Simulation summary

Compound; Symmetry; System; Functional; Remark; Highest zone-center phonon frequency [cm⁻¹]; experiment
Mg3SSe2; P3m1; uniaxially strained by -1.5% along [11-20], zero transverse strain; PBE; without LO-TO splitting; 356; -
C; Fd-3m; -; PBE; without LO-TO splitting; 1308; highest zone-centre phonon 1332 cm⁻¹ (diamond, single crystal, Raman)
tantalum niobium carbide (TaNb2C3); Immm; -2% isotropic strain within the (001) plane; r2SCAN; without LO-TO splitting; 630; -
BiTeBr; P6_3mc; cell parameters taken from BiTeCl; r2SCAN+D3(BJ); without LO-TO splitting; 173; BiTeBr (ambient-pressure layered phase, BiTeI type, P3m1): highest zone-centre phonon 152 cm⁻¹ (single crystal, 300 K, Raman spectroscopy)
lithium magnesium nitride (LiMgN); Pnma; -; PET-OMAD-S (machine-learned potential); without LO-TO splitting; 608; -
BaGaGeH; P3m1; +1.5% isotropic strain within the (11-20) plane; r2SCAN; without LO-TO splitting; 1164; -
lead magnesium sulfide (PbMgS2); R-3m; -; MACE-MPA-0 (machine-learned potential); without LO-TO splitting; 259; -
orthorhombic SiSe2; -; +0.75% isotropic strain within the (001) plane; rev-vdW-DF2; without LO-TO splitting; 484; unstrained SiSe2 (bulk chain structure of edge-sharing tetrahedra, Ibam): highest zone-centre phonon 515 cm⁻¹ (Raman)
Mg2Zn4SSe5; P3m1; -; MACE-MPA-0+D3(BJ) (machine-learned potential); without LO-TO splitting; 327; -
monoclinic InSe; -; -; LDA; without LO-TO splitting; 218; InSe (γ (3R), R3m): highest zone-centre phonon 225 cm⁻¹ (single crystal, A1 nonpolar mode, Raman scattering)
ordered In0.5Ga0.5As; P3m1; -3% isotropic strain within the (10-10) plane; PBEsol+D3(BJ); without LO-TO splitting; 275; -
sodium bismuth telluride (NaBiTe2); P3m1; -; PET-OMat-S (machine-learned potential); without LO-TO splitting; 165; -
rock-salt BaS; Fm-3m; -; PBEsol; without LO-TO splitting; 145; highest zone-centre phonon 150 cm⁻¹ (infrared reflection TO mode)
rutile GeO2; P42/mnm; +1.6% biaxial strain in the (001) plane; PBE; without LO-TO splitting; 761; unstrained GeO2 (rutile-type, P42/mnm): highest zone-centre phonon 873 cm⁻¹ (300 K, micro-Raman spectroscopy)
CaPd5; P6/mmm; +0.8% biaxial strain in the (0001) plane; SevenNet-0 (machine-learned potential); without LO-TO splitting; 242; -
intermetallic Pt3Ni3Al2; Pmmm; -; PET-OMat-S (machine-learned potential); without LO-TO splitting; 324; -